First-principles data

orthorhombic TiAlNb<sub>5</sub>Ru<sub>7</sub> in #38 (+2% [010] uniaxial strain) was studied in GGA-PBE, where its calculated VBM–CBM gap equals 0.0 eV.
Within PBE+D3(BJ), trigonal CuSb<sub>2</sub>GaS<sub>5</sub> in #156 is found to have a calculated VBM–CBM gap of 0.0 eV.
In experiments on MoSeS (Janus 1H monolayer, P3m1), the optical gap is 1.75 eV (monolayer, 77 K, photoluminescence). Within HSE06@PBE, hexagonal MoSeS in #187 is found to have a calculated VBM–CBM gap of 0.9 eV.
Measurements on unstrained KAg3Se2 (C2/m) find an optical gap of 1.0 eV (roughly, an indirect gap, at an unstated temperature, by UV–vis spectroscopy). Within GGA-PBEsol, monoclinic KAg<sub>3</sub>Se<sub>2</sub> in #12 (under biaxial strain of +1.6% in the (010) plane) is found to have a calculated VBM–CBM gap of 0.0 eV.
Within GGA-PBE, monoclinic Sr<sub>2</sub>AlTaO<sub>6</sub> in #12 (+1.5% [010] uniaxial strain) is found to have a calculated VBM–CBM gap of 3.7 eV.
In the lab, unstrained MnNi (L1_0, P4/mmm) shows a band gap of 0 eV (a metal, no gap). rhombohedral MnNi in #166 (lattice fixed to that of RuNi) was studied in optB86b-vdW, where its calculated VBM–CBM gap equals 0.0 eV.
rhombohedral Zn<sub>4</sub>SSe<sub>3</sub> in #160 was studied in HSEsol, where its calculated VBM–CBM gap equals 2.4 eV.
A free-standing 2D crystal of PbO (uniaxial strain ε<sub>yy</sub> = +6%, y in-plane and ⊥ shortest lattice vector) was studied in DFT-LDA, where its calculated VBM–CBM gap equals 2.8 eV.
Experimentally, GaInO3 (β-Ga2O3 type, C2/m) has a band gap of 3.3 eV (approximate). rhombohedral GaInO<sub>3</sub> in #161 was studied in GW (G0W0 from PBEsol), where its calculated VBM–CBM gap equals 3.1 eV.
monoclinic Si<sub>3</sub>C<sub>2</sub>Ge in #8 (external pressure of 6 GPa) was studied in GGA-PBEsol, where its calculated VBM–CBM gap equals 0.0 eV.
Within DFT-LDA, monoclinic Mg<sub>2</sub>Sn<sub>2</sub>S<sub>3</sub>Se in #6 is found to have a calculated VBM–CBM gap of 0.3 eV.
Within optB88-vdW, orthorhombic Ti<sub>5</sub>Nb in #47 (under biaxial strain of +2.4% in the (010) plane) is found to have a calculated VBM–CBM gap of 0.0 eV.